Formula	Space group	Case	Theory	Remark	Result	measured
rhombohedral AlInN$_{2}$	#166	-1% (0001) biaxial strain	GGA-PBE	-	volume 11 Å³ per atom	-
cubic GaSb	-	-	GGA-PBEsol	-	volume 29 Å³ per atom	-
cubic TaKO$_{3}$	-	-3.6% (001) biaxial strain	HSE06@PBE	-	computed band gap 4.0 eV	unstrained TaKO3 (Pm-3m): band gap = 3.6 eV (powder, diffuse reflectance absorption spectroscopy)
cubic NaSbF$_{6}$	#225	-	TPSS	-	volume 19 Å³ per atom	volume = 17.13 Å³/atom (diffraction)
β-AlLi	-	-	PBE+D4	-	volume 16 Å³ per atom	-
zincblende InP	#216	at p = 2 GPa	GGA-PBEsol	-	lattice constant a 5.819 Å; density 4.914 g/cm³; mean distance to the nearest neighbour 2.520 Å; shortest distance from P to its first shell of neighbours 2.520 Å; longest distance from P to its first shell of neighbours 2.520 Å; change in volume -2.754 %	InP (F-43m) at ambient pressure: a = 5.87 Å (300 K); InP (cubic -43m, F-43m) at ambient pressure: density = 4787 kg/m³
BN	F-43m	-	PET-OMat-S (machine-learned potential)	-	volume 6 Å³ per atom	volume = 5.91 Å³/atom (diffraction)
sphalerite ZnSe	-	-1% (001) biaxial strain	GGA-PBEsol	-	bulk modulus 68 GPa	unstrained ZnSe (F-43m): bulk modulus = 64.9 GPa (polycrystal, ultrasonic pulse-echo overlap)
β-Sn	I41/amd	-1% biaxial strain in the (001) plane	GGA-PBEsol	-	strain normal to the (001) plane 0.611 %	-
CaCu5-type Cu$_{5}$Y	-	-	GGA-PBEsol	-	resistivity at 300 K 10 μΩ cm	-
B1 YAs	-	-	GGA-PBEsol	-	bulk modulus 83 GPa	-
tetragonal Al$_{2}$GaScN$_{4}$	#111	+3.6% (001) biaxial strain	GGA-PBEsol	-	lowest optical phonon at the zone centre (negative if imaginary) 197.9 cm⁻¹	-
rhombohedral Al$_{2}$InScN$_{4}$	#160	-	PET-OMat-S (machine-learned potential)	-	bulk modulus 208 GPa	-
α-Ti	-	at p = 15 GPa	GGA-PBEsol	-	bulk modulus 168 GPa	Ti (P63/mmc) at ambient pressure: bulk modulus = 106.4 GPa (polycrystal, 293 K, resonant ultrasound spectroscopy)
trigonal Mg$_{2}$SrSb$_{2}$	#164	in the CaMg$_{2}$Sb$_{2}$ lattice	DFT-LDA	-	mean electron mass 0.29 electron masses	-
hexagonal HfN	#194	-	r²SCAN	-	volume 12 Å³ per atom	HfN (Fm-3m): volume = 11.53 Å³/atom (diffraction)
body-centered cubic Li	-	-	GGA-PBEsol	-	lattice constant a 3.426 Å; density 0.573 g/cm³; mean distance to the nearest neighbour 2.967 Å	a = 3.47 Å (bcc), density = 0.53 g/cm³
rhombohedral Y$_{2}$C	#166	-	r²SCAN	-	computed band gap 0.0 eV	band gap = 0 eV (metallic, no gap)
Pb	I41/amd	-	PW91	-	volume 33 Å³ per atom	Pb (Fm-3m): volume = 30.32 Å³/atom (diffraction)
PtCu	P-6m2	-	r²SCAN	-	resistivity at 300 K 4 μΩ cm	-
ZnO	F-43m	at 6 GPa	GGA-PBEsol	without LO-TO splitting	top optical phonon 416 cm⁻¹	ZnO (P63mc): highest zone-centre phonon = 552 cm⁻¹ (the silent B1 mode, at 10 K, by inelastic neutron scattering, on a single crystal)
PtCoNiAl3	P4mm	-	GGA-PBEsol	without LO-TO splitting	top optical phonon 367 cm⁻¹	-
cubic TiMo$_{3}$N$_{4}$	#221	in the Hf$_{3}$TiN$_{4}$ lattice	vdW-DF-cx	doubtful	density of states within about 0.2 eV of the Fermi level 0.866 states/eV per atom	-
tetragonal RuSe$_{2}$	#136	-	GGA-PBEsol	-	density of states within about 0.2 eV of the Fermi level 0.455 states/eV per atom	-